Crystal & Space group & System & Method & Remark & Result & lab value \\
\hline
Y2PtIn & P4/mmm & - & rMS-RPBEl & doubtful: it includes the strain energy of another functional's geometry & formation enthalpy -0.89 eV atom⁻¹ & - \\
Ba₂LaRuO₆ & R-3 & yttrium atom occupying a barium lattice site (YBa), 1 in 6 & HSE06 & not the ground state & theoretical HOMO-LUMO energy gap ΔE$_{HL}$ 0.076 eV; total spin moment per cell 8 Bohr magnetons; maximum local spin moment 1.824 Bohr magnetons & - \\
Zr$_8$Sn$_2$C$_4$SbAs & Imm2, #44 & - & MACE-MPA-0 (machine-learned potential) & - & Voigt–Reuss–Hill shear modulus 86.85 GPa; VRH-averaged elastic modulus E 220.3 GPa; highest zone-center phonon frequency of the computed cell 502.4 cm^-1; excess enthalpy over a mechanical mixture of P$\bar{6}$m2 Zr$_4$SnC$_2$Sb and P$\bar{6}$m2 Zr$_4$SnC$_2$As 11.97 meV atom⁻¹; isotropic Poisson ratio (VRH) 0.268; longitudinal wave speed c$_L$ in a polycrystal 6.173 km/s & - \\
Ni$_4$CuAl$_3$ intermetallic & P4/mmm, #123 & Ni$_{\mathrm{Cu}}^{0}$, 32-atom host supercell & r2SCAN+rVV10 & - & electronic DOS in a window of about ±0.4 eV centered on the Fermi energy 0.533 states/eV per atom & - \\
potassium scandium ruthenium oxide (KScRu$_2$O$_6$) & Imm2, #44 & - & r2SCAN & - & theoretical band gap E$_g$ 0.00 eV & - \\
RbGaPH(11$\bar{2}$0) surface & P3m1, #156 & 5.9 Å thick layer & r2SCAN & - & CBM depth below vacuum 2.11 eV & - \\
Ag2VAsO6 & P-1 & Ge substituting for As, 1 in 4 & GAM & doubtful: it includes the strain energy of another functional's geometry & substitutional energy 0.61 eV & - \\
double perovskite Ba$_2$ScSbO$_6$ & - & Ge$_{\mathrm{Sb}}$, site fraction 1/4 & PBEsol & - & theoretical maximum bandgap in the neighbourhood of the Fermi energy 3.468 eV; theoretical HOMO-LUMO energy gap ΔE$_{HL}$ 0.000 eV & undoped Ba2ScSbO6 (Fm-3m): band gap = 4.2 eV (powder, diffuse reflectance) \\
corundum-type indium sulfide & - & Fe$_{\mathrm{In}}$, site fraction 1/16 & HISS & - & theoretical maximum bandgap in the neighbourhood of the Fermi energy 2.321 eV; theoretical HOMO-LUMO energy gap ΔE$_{HL}$ 2.321 eV; total spin moment per cell 5 Bohr magnetons; maximum local spin moment 4.096 Bohr magnetons & undoped In2S3 (β, I41/amd): band gap = 2.0 eV \\
Sr$_3$In$_7$Ga$_4$ intermetallic & P$\bar{1}$, #2 & Hg$_{\mathrm{In}}$ (5-fold site), site fraction 1/14 & HSE06 & - & substitutional energy -0.08 eV & - \\
chromium (Cr) & Pm$\bar{3}$n, #223 & Sc$_{\mathrm{Cr}}$ (12-fold site), site fraction 1/32 & r2SCAN+rVV10 & - & electronic DOS in a window of about ±0.4 eV centered on the Fermi energy 0.838 states/eV per atom & - \\
Li$_3$HTeO$_4$ & P2$_1$/m, #11 & Cu$_{\mathrm{Li}}$ (site 1 of 2), site fraction 1/12 & PET-OMat-S+D3(BJ) (machine-learned potential) & - & substitutional energy 3.44 eV & - \\
strontium zinc oxide (Sr$_2$ZnO$_3$) & Immm, #71 & N$_{\mathrm{O}}$ (next to 1 Zn), site fraction 1/15 & r2SCAN & - & substitutional energy 5.03 eV & - \\
tungsten molybdenum silicide (WMo$_4$Si$_3$) & I4/mcm, #140 & (101) slab, 8.7 Å thick layer & r2SCAN+SOC & - & electronic DOS in a window of about ±0.2 eV centered on the Fermi energy 0.751 states/eV per atom & - \\
Sr$_5$Ge$_2$Si & I4/mcm, #140 & N$_{\mathrm{i}}^{0}$, 32-atom simulation cell, with respect to the elemental phases & HSE06 & doubtful: it includes the strain energy of another functional's geometry & formation energy E$_f$ -0.50 eV & - \\
ordered La$_2$Br$_{2.5}$Cl$_{0.5}$ & C2/m, #12 & - & TM & doubtful: it includes the strain energy of another functional's geometry & formation enthalpy -1.88 eV atom⁻¹ & - \\
Ga$_{12}$Al$_4$AsN$_{13}$P$_2$ & Pm, #6 & dopants close together & HSE06 & doubtful: it includes the strain energy of another functional's geometry & pair interaction energy E$_{int}$ (negative values indicate attraction) -0.386 eV & - \\
Ni3Al8 & C2/m & - & PBEsol & - & lattice parameter a 8.522 angstrom; b 3.697 angstrom; cell length c 9.844 angstrom & - \\
tantalum titanium vanadium carbide (Ta$_3$Ti$_2$VC$_6$) & P$\bar{1}$, #2 & N$_{\mathrm{i}}^{0}$, 24-atom simulation cell, with respect to the elemental phases & r2SCAN & - & formation energy E$_f$ 4.21 eV & - \\
LaY4Al5 & P4/mmm & - & rev-vdW-DF2 & - & electronic DOS in a window of about ±0.2 eV centered on the Fermi energy 0.369 states/eV per atom & - \\
ordered In$_{0.2}$Al$_{0.8}$As$_{0.6}$Sb$_{0.4}$ & C2, #5 & - & MVS & - & hole effective mass (harmonic mean over directions) 0.291 m_e & - \\
zirconium niobium boride (ZrNbB$_2$) & C2, #5 & - & HSE06 & - & electronic DOS in a window of about ±0.4 eV centered on the Fermi energy 0.285 states/eV per atom & - \\
niobium vanadium sulfide (NbV$_3$S$_{12}$) & P1, #1 & - & r2SCAN+D3(BJ) & - & electronic DOS in a window of about ±0.4 eV centered on the Fermi energy 0.347 states/eV per atom; spin polarisation in the vicinity of the Fermi level 47.52 %; maximum local spin moment 1.119 Bohr magnetons & - \\
Ta$_2$NbRu$_2$Cu intermetallic & P4mm, #99 & (110) slab, 8.5 Å thick layer & LDA & - & electronic DOS in a window of about ±0.2 eV centered on the Fermi energy 0.685 states/eV per atom & - \\
niobium platinum germanide (NbPtGe) & Pnma, #62 & (001) slab, 15.0 Å thick layer & TM & - & electronic DOS in a window of about ±0.2 eV centered on the Fermi energy 0.627 states/eV per atom & - \\
NbW$_4$Mo$_5$ intermetallic & P4/mmm, #123 & (101) slab, 9.3 Å thick layer & r2SCAN+SOC & - & theoretical band gap E$_g$ 0.00 eV & - \\
spinel MgTi$_2$O$_4$ & - & Mn$_{\mathrm{Ti}}$, x_Mn = 6.25% & PBEsol & - & total spin moment per cell 3.392 Bohr magnetons; maximum local spin moment 4.015 Bohr magnetons & - \\
HMnCl3 & - & In substituting for Mn in a sheet, 1 in 6 & r2SCAN & not the ground state; doubtful & CBM depth below vacuum 4.96 eV & - \\
barium hafnium phosphide (BaHfP$_2$) & R$\bar{3}$m, #166 & - & HSEsol & - & electronic DOS in a window of about ±0.4 eV centered on the Fermi energy 0.110 states/eV per atom & - \\
C15 LaCo$_2$ & - & - & r2SCAN & - & average volume per atom 16.4 Å³/atom & - \\
tin silicide (SnSi$_6$) & C2/m, #12 & Vac$_{\mathrm{Si}}^{0}$ (site 2 of 6), 42-atom host supercell & HSE06 & doubtful & total spin moment per cell 0.251 Bohr magnetons; maximum local spin moment 0.071 Bohr magnetons & - \\
barium molybdenum tungsten oxide (Ba$_3$MoWO$_9$) & R3c, #161 & - & HSE06 & - & excess enthalpy over a mechanical mixture of R$\bar{3}$c Ba$_3$W$_2$O$_9$ and R$\bar{3}$c Ba$_3$Mo$_2$O$_9$ -1.272 meV atom⁻¹ & - \\